formula & space group & case & theory & result & experiment \\
\hline
CuHS & P21/m, no. 11 & - & r2SCAN & average volume per atom 17 Å3/atom & - \\
Fe3Ir & Pm-3m & - & r2SCAN & average volume per atom 13 Å3/atom & - \\
PbBr2 & Fm-3m & - & r2SCAN & average volume per atom 33 Å3/atom & PbBr2 (Pnma): volume 30.34 Å³/atom (diffraction) \\
EuCo2As2 & I4/mmm, no. 139 & - & PBE & mass per unit volume 8.20 g cm⁻³; decomposition energy (negative if stable) -59 meV per atom; cohesive energy 4.25 eV/atom; electronic DOS g(E_F) 0.81 per eV per atom & - \\
Cs2CrSnCl6 & I4/mmm & u: 4.4, double counting: following, kelvin: 600 & PBEsol+DMFT at 600 K with U = 4.4 eV, paramagnetic & paramagnetic DMFT band gap 0.8 eV; largest dynamically screened local magnetic moment along a single axis in the paramagnetic phase (DMFT) 3.9 μ_B; max. local √⟨m_z²⟩ (DMFT) 3.99 μ_B & - \\
Au4Ti5N4 & P-3m1 & - & r2SCAN & mass per unit volume 11.03 g cm⁻³; decomposition energy (negative if stable) 37 meV per atom; cohesive energy 5.60 eV/atom; electronic DOS g(E_F) 0.39 per eV per atom & - \\
KLi2GdN2 & P-3m1, no. 164 & - & r2SCAN & mass per unit volume 4.67 g cm⁻³; decomposition energy (negative if stable) 172 meV per atom; cohesive energy 3.57 eV/atom & - \\
CuVCl4 & I-4, no. 82 & - & PBE & average volume per atom 29 Å3/atom & - \\
Rb2KMoF6 & Fm-3m, no. 225 & - & r²SCAN+U & mass per unit volume 3.72 g cm⁻³ & density 3.92 g/cm³ (elpasolite, powder) \\
FeNiAs2 & Pmma, no. 51 & - & r2SCAN & average volume per atom 14 Å3/atom & - \\
CsInSn2Se6 & P1, no. 1 & - & r²SCAN+rVV10 & formation energy -0.7 eV/atom & - \\
Cd2As2Te5 & C2, no. 5 & - & HSE06 & calculated minimum direct band gap 1.75 eV & - \\
Tl2Ca2SnS4 & P-3m1, no. 164 & - & r²SCAN+rVV10 & formation energy -1.3 eV/atom & - \\
ferroelectric orthorhombic HfO2 & - & - & r2SCAN & average volume per atom 11 Å3/atom & HfO2 (P21/c): volume 11.53 Å³/atom (diffraction) \\
spinel Y2CdSe4 & - & - & r²SCAN+rVV10 & formation energy -1.8 eV/atom & - \\
I3Br2Cl & Cmcm, no. 63 & - & r²SCAN+rVV10 & formation energy -0.1 eV/atom & - \\